Calculated properties

InWCa2O6 [Fm-3m], 8 GPa; LDA (remark: doubtful: the average over energy may be far from the value at the Fermi level itself, and can even change the other way); density of electronic states g(E) within roughly 0.2 eV on either side of the Fermi level 0.696 states/eV per atom
C8H6CrO4 [P-1]; HSE (remark: doubtful: it includes the strain energy of another functional's geometry); ΔH_f -0.33 eV per atom
CrIrAl2O8 [Cmmm], lattice fixed to that of Sc2IrCrO8; r²SCAN; density of electronic states g(E) within roughly 0.4 eV on either side of the Fermi level 0.380 states/eV per atom; spin polarization P close to the Fermi level 43.19 %; max. atomic spin moment m_s 2.244 μB
gamma-TeO2, ε_[001] = +2%, uniaxial; HSE; atomic volume 16.5 Å³/atom [lab value: unstrained TeO2 (P212121): volume 15.23 Å³/atom (diffraction)]
AuAgCl4 [C2/m], ε_[001] = +1.5%, uniaxial; PET-OMAD-S+D3(BJ) (machine-learned potential); energy relative to the unstrained structure 0.594 meV per atom; uniaxial stress σ (positive in tension) 0.521 GPa
V2CuSe4 [C2/m]; GGA-PBEsol; ΔH_f -0.61 eV per atom
La3Ag2NiGa2Sn [Amm2]; GGA-PBEsol; density of electronic states g(E) within roughly 0.4 eV on either side of the Fermi level 0.668 states/eV per atom
OsS2Br12 [C2/m], on the lattice of OsSe2Br12; r²SCAN; computed energy band gap 0.44 eV
C4H10N4O2 [P-1], at 4 GPa; LDA (remark: doubtful); orientationally averaged effective hole mass (harmonic average) 5.758 m0
Tl2GeI4 [I4/mmm]; WC (remark: doubtful: it includes the strain energy of another functional's geometry); ΔH_f -0.58 eV per atom
HfBaSe3 [P6_3/mmc]; GGA-PBEsol; ΔH_f -1.62 eV per atom
GaScAl2N4 [I-4m2]; GGA-PBEsol; m_e* 0.31 m0